Calculated properties

C8H10P2 in P21/c, at 2 GPa by rVV10 => atomic volume 9.4 Å³/atom
Hf3Sn in Pm-3m by SevenNet-0 (machine-learned potential) => atomic volume 21.9 Å³/atom
orthorhombic SrPb2Te3 in #71 by PET-OMat-S (machine-learned potential) => atomic volume 36.4 Å³/atom
rock salt titanium(IV) carbide, [110] axis strained uniaxially by -1% by MEAM (force field) => atomic volume 10.7 Å³/atom [experimental value: unstrained TiC (Fm-3m): volume 10.13 Å³/atom (diffraction)]
alpha-elemental boron in #166, [11-20] axis strained uniaxially by +0.8% by HSE06 hybrid DFT => atomic volume 7.2 Å³/atom [experimental value: unstrained B (R-3m): volume 7.32 Å³/atom (diffraction)]
rhombohedral Ti2SiN in #166 by r2SCAN+SOC => atomic volume 12.5 Å³/atom
monoclinic Mg2CdHgSeTe3 in #6 by DFT (PBEsol) => atomic volume 32.1 Å³/atom
monoclinic Ag4SiCO6 in #6 by DFT-LDA => atomic volume 11.8 Å³/atom
NaS2TaO7 in Cmcm by rev-vdW-DF2 => atomic volume 13.7 Å³/atom
orthorhombic HgCdSeTe in #31 by DFT (PBEsol) => atomic volume 31.3 Å³/atom
cubic Rh4Co4Hg4Al3Ga in #215, at p = 3 GPa by PET-OMat-S (machine-learned potential) => atomic volume 14.6 Å³/atom
fluorite-type AuIn2, [111] axis strained uniaxially by -1.5% by PET-MAD-S 1.6 (machine-learned potential) => atomic volume 23.6 Å³/atom [experimental value: unstrained AuIn2 (Fm-3m): volume 22.91 Å³/atom (diffraction)]